First-principles data

With DFT (r2SCAN), we obtain for In2NSb (space group P-4m2) (at 3 GPa) a volume of 23.1 Å³ per atom.
With DFT (PBE), we obtain for CdZnSn2O6 (space group R3, No. 146) (biaxial ε∥ = +1%, (0001) plane) an orientationally averaged effective hole mass (harmonic average) of 2.769 mₑ, an energy relative to the unstrained structure of 2.160 meV atom⁻¹ and an average in-plane normal stress (+ tensile, − compressive) of 2.986 GPa.
Experimentally, Rh (Fm-3m) at ambient pressure has a volume of 13.75 Å³/atom (diffraction). With SevenNet-l3i5 (machine-learned potential), we obtain for hcp rhodium (at a pressure of 4.5 GPa) a volume of 14.0 Å³ per atom.
With DFT (PBEsol), we obtain for TiAgSi2 (space group P4/nmm, No. 129) a volume of 14.9 Å³ per atom.
Calculations on NbSi5C6 (space group P3m1, No. 156) with DFT (PBE) yield a heat of formation of -0.12 eV per atom.
Calculations on a sheet of Sb2Se2Te with DFT (LDA) yield an orientationally averaged effective hole mass (harmonic average) of 0.429 mₑ.
Calculations on lanthanum yttrium oxide (LaYO3) (space group P3m1, No. 156) with DFT (LDA) yield a bulk modulus B of 145 GPa.
Calculations on a two-dimensional crystal of W2Mo2S5Se3 (+2.4% in-plane uniaxial strain perpendicular to the shortest lattice vector) with DFT (r2SCAN) yield a calculated E_gap of 1.50 eV.